DFT results

compound	symmetry	case	method	volume [Å³ per atom]	experimental value
HfZrGe2O8	I-4, #82	-2% biaxial strain in the (001) plane	r²SCAN	10.1	-
IrNi5Cu2Al8	Cmmm, #65	+1% biaxial strain in the (001) plane	SevenNet-l3i5 (machine-learned potential)	12.7	-
α-dimagnesium silicate	-	at 7.5 GPa	r²SCAN	9.8	Mg2SiO4 (Pnma) at ambient pressure: volume 10.34 Å³/atom (296 K, diffraction)
PbCdS2	P3m1, #156	at 4 GPa	GGA-PBEsol	26.8	-
WTiSSe3	P3m1, #156	-	PBE+D3(BJ)	19.7	-
TiRuIr2Si8	P2/m, #10	at 4 GPa	PET-OMat-S (machine-learned potential)	15.2	-
PbFCl-type bismuth(III) oxybromide	-	+0.75% uniaxial strain along [100]	r2SCAN+D4	21.1	unstrained BiOBr (P4/nmm): volume 20.64 Å³/atom (diffraction)
Mo2PtAg	Pmm2, #25	-	PET-OMAD-S (machine-learned potential)	15.2	-
gamma-trigermanium tetranitride	-	-	PET-OMAD-S (machine-learned potential)	9.9	-
Na3Au	Fm-3m	-	PET-OMat-S (machine-learned potential)	25.1	-
AgCd	Pm-3m, #221	-	SevenNet-0 (machine-learned potential)	19.7	volume 18.46 Å³/atom (diffraction)
WGeSiO6	P2, #3	-	GGA-PBEsol	15.8	-
In3GaSbAs3	R3m, #160	+1% biaxial strain in the (0001) plane	DFT-LDA	28.1	-
Au3Ag2Sn	C2/m, #12	-	PET-MAD-S 1.6 (machine-learned potential)	18.7	-
TiVO4	I-4m2, #119	-1.2% uniaxial strain along [001]	MACE-MPA-0 (machine-learned potential)	11.6	-
NbWS3Te	P3m1	+0.8% biaxial strain in the (0001) plane	PBE+D3(BJ)	19.7	-
cubic lead hafnium oxide	Pm-3m, #221	-	GGA-PBE	14.3	PbHfO3 (Pbam): volume 14.10 Å³/atom (100 K, diffraction)
Y2CdSe4	P3m1	at 1.5 GPa	PET-OMat-S (machine-learned potential)	33.0	-
GaAlNAs	R3m, #160	+1% uniaxial strain along [0001]	PET-MAD-S 1.6 (machine-learned potential)	16.1	-
Cd2SeTe	R3m, #160	-	AM05	31.7	-
Pb4S2SeTe	Cmmm, #65	-2% uniaxial strain along [010]	GGA-PBE	29.9	-
GeBi4Te7	P-3m1, #164	at 6 GPa	rVV10	30.9	-
AlIn3N4	Cm, #8	-	DFT-LDA	13.8	-
zinc blende cadmium monoxide	-	-	r²SCAN	16.5	CdO (Fm-3m): volume 12.95 Å³/atom (diffraction)